DFT results

* SnSi6C (Pm): PET-OMat-S (machine-learned potential) (remark: without LO-TO splitting) top zone-centre optical mode 708 cm⁻¹
* Mo6PtAg (Pm-3): EAM (force field) (remark: without LO-TO splitting) top zone-centre optical mode 332 cm⁻¹
* LaLuNb2O8 (Cm), biaxially strained by +1% in the (001) plane: PBEsol (remark: without LO-TO splitting) top zone-centre optical mode 849 cm⁻¹
* Nb5Ag (Cmmm), +3% uniaxial strain along [100], other dimensions held: HSE06 (remark: without LO-TO splitting) top zone-centre optical mode 236 cm⁻¹
* 3R-MoS2 (R3m), -1.5% uniaxial strain along [11-20]: r²SCAN+D3(BJ) (remark: without LO-TO splitting) top zone-centre optical mode 474 cm⁻¹ [observed: unstrained MoS2 (P63/mmc): highest zone-centre phonon 470 cm⁻¹ (300 K, infrared reflectivity)]
* HgBr (I4/mmm): rev-vdW-DF2 (remark: without LO-TO splitting) top zone-centre optical mode 199 cm⁻¹ [observed: highest zone-centre phonon 221 cm⁻¹ (tetragonal, single crystal, 300 K, A1g mode, Raman scattering)]
* SiGeO4 (P1), at 4 GPa: PBEsol (remark: without LO-TO splitting) top zone-centre optical mode 1088 cm⁻¹
* Ag2CdSe4 (I41/a), at 6 GPa: r²SCAN (remark: without LO-TO splitting) top zone-centre optical mode 238 cm⁻¹
* MgLu2GeO6 (R3), biaxially strained by -1.2% in the (0001) plane: PBEsol (remark: without LO-TO splitting) top zone-centre optical mode 676 cm⁻¹
* SnPS3 (R-3), uniaxial [11-20] strain of -3%: LDA (remark: doubtful: the cells may differ in a second way, such as a distortion that only some of them made, so their differences needn't come from the stated change; without LO-TO splitting) top zone-centre optical mode 570 cm⁻¹
* ordered Cs0.5Rb0.5MgAs (P4mm): PBEsol (remark: without LO-TO splitting) top zone-centre optical mode 285 cm⁻¹
* ordered MoGe0.25Sn0.75 (P-43m): HSE06 (remark: without LO-TO splitting) top zone-centre optical mode 237 cm⁻¹
* beta-Si3N4: PBEsol (remark: without LO-TO splitting) top zone-centre optical mode 1040 cm⁻¹ [observed: highest zone-centre phonon 1047 cm⁻¹ (Raman)]
* M'-type LuTaO4: r²SCAN (remark: without LO-TO splitting) top zone-centre optical mode 822 cm⁻¹
* Mg3Zn2Se5 (I-4m2), +1% uniaxial strain along [110]: r²SCAN (remark: without LO-TO splitting) top zone-centre optical mode 343 cm⁻¹
* CaAl2Te4 (P4/nbm), biaxially strained by -1% in the (001) plane: r²SCAN (remark: without LO-TO splitting) top zone-centre optical mode 372 cm⁻¹